Computed values

hexagonal delafossite ScCuO2 was studied in hybrid DFT (HSE06), where its theoretical direct band gap equals 3.75 eV. When ScCuO2 (3-layer polytype, R-3m) is measured, the optical gap is 3.88 eV (powder, UV-vis absorption spectra). monoclinic V2CaO6 [C2/m] was studied in DFT (r2SCAN), where its V/N equals 12 Å3/atom. Within r2SCAN+U, orthorhombic UFeO4 [Pca21] is found to have a magnetic moment per atom of 0.0 μ_B/atom. orthorhombic AuSrBaN [Cmcm] was studied in DFT (r2SCAN), where its enthalpy of formation equals -0.7 eV atom⁻¹. orthorhombic Cu3Ni2Ba [Cmcm] was studied in DFT (r2SCAN), where its volumetric mass density equals 7.48 g/cm^3, its energy above the convex hull of competing phases equals 34 meV per atom, its E_coh per atom equals 3.82 eV atom⁻¹ and its DOS at E_F equals 0.72 per eV per atom. AgAlSnS4 [I-4] was studied in DFT (r2SCAN), where its theoretical energy gap equals 2.0 eV. Within AFQMC on the volume (against r2SCAN), monoclinic Y2CaTe2Se2 [P2/m] is found to have a relative AFQMC correction to the equilibrium volume of -1.9 %. Within AFQMC on cohesion (against r2SCAN+rVV10), trigonal Cd2BaCl6 [P-31m] is found to have an AFQMC correction to E_coh of -0.10 eV atom⁻¹.